Computed values

Formula & Space group & Theory & Average volume per atom [Å³ per atom] & measured \\
\hline
cotunnite (PbCl₂) & - & PET-OMAD-S (machine-learned potential) & 25.6 & volume 25.91 Å³/atom (diffraction) \\
VLiO₂ & R3̄m, no. 166 & PET-MAD-S 1.6 (machine-learned potential) & 8.2 & - \\
Ga₃PSb₂ & I4̄m2, no. 119 & PET-OMAD-S+D3(BJ) (machine-learned potential) & 24.6 & - \\
Ga₅AlAs₆ & P31m, no. 157 & PET-MAD-S 1.6 (machine-learned potential) & 22.9 & - \\
ZnCd₃O₄ & C2/m, no. 12 & MACE-MPA-0+D3(BJ) (machine-learned potential) & 12.4 & - \\
Ti₂SrBaO₆ & Imm2, no. 44 & DFT (PBE) & 12.9 & - \\
CdLi₃Na₃Br₈ & C2/m, no. 12 & DFT (PBEsol) & 24.7 & - \\
SnZnTe₂ & P4/mmm, no. 123 & DFT (PBEsol) & 27.0 & - \\
SnGaAg₄Cu₂ & Amm2, no. 38 & DFT (r2SCAN) & 16.4 & - \\
Ga₂AlLi₃O₆ & C2/m, no. 12 & MACE-MPA-0 (machine-learned potential) & 8.4 & - \\
NaAg3I4 & P-43m & RPBE & 41.9 & - \\
MoSn₃O₈ & Immm, no. 71 & DFT (PBEsol) & 12.1 & - \\
Ga₃AsP₂O₁₂ & C2, no. 5 & MACE-MPA-0 (machine-learned potential) & 14.2 & - \\
AlGaSb2 & P-4m2 & SevenNet-l3i5 (machine-learned potential) & 29.9 & - \\
Cu2IrOsO6 & R-3 & SevenNet-0 (machine-learned potential) & 10.7 & - \\
NbC & Immm, no. 71 & DFT (PBEsol) & 11.0 & NbC (Fm-3m): volume 11.16 Å³/atom (diffraction) \\